With PET-OMAD-S (machine-learned potential), we obtain for Li₂HI (space group No. 123) a volume of 20.0 Å^3/atom.

With r2SCAN meta-GGA, we obtain for zinc blende gallium arsenide (space group No. 216) (at 1.5 GPa) a volume of 22.3 Å^3/atom. As measured, GaAs (F-43m) at ambient pressure has a volume of 22.59 Å³/atom (diffraction).

With DFT (PBEsol), we obtain for Nb3In (space group Fm-3m) a volume of 18.2 Å^3/atom. Measurements on Nb3In (Pm-3n) find a volume of 18.64 Å³/atom (diffraction).

With r2SCAN meta-GGA, we obtain for YAg (space group Pm-3m) a volume of 23.8 Å^3/atom. Experiment gives YAg (Pm-3m) a volume of 23.52 Å³/atom (diffraction).

With PET-OMat-S+D3(BJ) (machine-learned potential), we obtain for BeZn₂S₃ (space group No. 156) (+3% biaxial strain in the (10-10) plane) a volume of 18.2 Å^3/atom.

Calculations on rock salt niobium carbide (at 2.5 GPa) with DFT (PBEsol) yield a volume of 10.9 Å^3/atom. Experiment gives NbC (Fm-3m) at ambient pressure a volume of 11.16 Å³/atom (diffraction).

With SCAN, we obtain for wurtzite gallium nitride a volume of 11.4 Å^3/atom. Experimentally, it has a volume of 11.52 Å³/atom (diffraction).

With SevenNet-l3i5 (machine-learned potential), we obtain for ordered Sc₀.₅Al₀.₅N (space group No. 166) (-1.6% biaxial strain in the (0001) plane) a volume of 9.7 Å^3/atom.

With DFT (PBEsol), we obtain for magnesium germanium nitride (space group No. 166) a volume of 9.5 Å^3/atom.

With PET-OMat-S (machine-learned potential), we obtain for K₂CdCl₄ (space group No. 139) a volume of 31.4 Å^3/atom.

With DFT-LDA, we obtain for TiTc (space group Pm-3m) a volume of 14.1 Å^3/atom. Measurements on it find a volume of 15.04 Å³/atom (diffraction).

With PBEsol+D3, we obtain for half-Heusler LiAlSi a volume of 17.0 Å^3/atom. In the lab, LiAlSi (F-43m) shows a volume of 17.38 Å³/atom (diffraction).

With r2SCAN meta-GGA, we obtain for Zr2MoC (space group P63/mmc) a volume of 16.4 Å^3/atom.

With r2SCAN meta-GGA, we obtain for TiNi₂Sn (space group No. 225) (at 8 GPa) a volume of 13.4 Å^3/atom. In experiments on TiNi2Sn (Fm-3m) at ambient pressure, the volume is 14.11 Å³/atom (diffraction).

With DFT (PBEsol), we obtain for ordered Ge₀.₅Si₀.₅C (space group No. 115) (+1% biaxial strain in the (100) plane) a volume of 11.3 Å^3/atom.

With DFT (PBE), we obtain for hexagonal diamond Si (space group P63/mmc) (+1% uniaxial strain along [11-20]) a volume of 20.6 Å^3/atom. As measured, unstrained Si (Fd-3m) has a volume of 20.02 Å³/atom (diffraction).

With PET-OMAD-S (machine-learned potential), we obtain for TiWAlC (space group No. 187) a volume of 13.2 Å^3/atom.

With DFT (PBEsol), we obtain for zinc-blende ZnS (space group F-43m) (+1% biaxial strain in the (001) plane) a volume of 19.3 Å^3/atom. In the lab, unstrained ZnS (F-43m) shows a volume of 19.09 Å³/atom (diffraction).

Calculations on cubic barium fluoride (space group No. 225) (-3% biaxial strain in the (111) plane) with RPBE yield a volume of 20.6 Å^3/atom. In the lab, unstrained BaF2 (Fm-3m) shows a volume of 19.86 Å³/atom (diffraction).

Calculations on B1 sodium fluoride with DFT (PBEsol) yield a volume of 12.4 Å^3/atom. In experiments on it, the volume is 12.49 Å³/atom (341 K, diffraction).

Calculations on Sr (space group Fm-3m) with DFT (PBE) yield a volume of 54.9 Å^3/atom. As measured, it has a volume of 56.32 Å³/atom (diffraction).

Calculations on ZrTe (space group P-6m2) with DFT (PBEsol) yield a volume of 23.3 Å^3/atom. When ZrTe (P-6m2) is measured, the volume is 23.68 Å³/atom (diffraction).

With rigid-ion Morse (force field), we obtain for rock salt strontium oxide (-2% biaxial strain in the (001) plane) a volume of 16.5 Å^3/atom. Measurements on unstrained SrO (Fm-3m) find a volume of 17.01 Å³/atom (diffraction).

With r2SCAN meta-GGA, we obtain for beryllium (space group No. 194) a volume of 7.9 Å^3/atom. Experiment gives Be (P63/mmc) a volume of 8.11 Å³/atom (diffraction).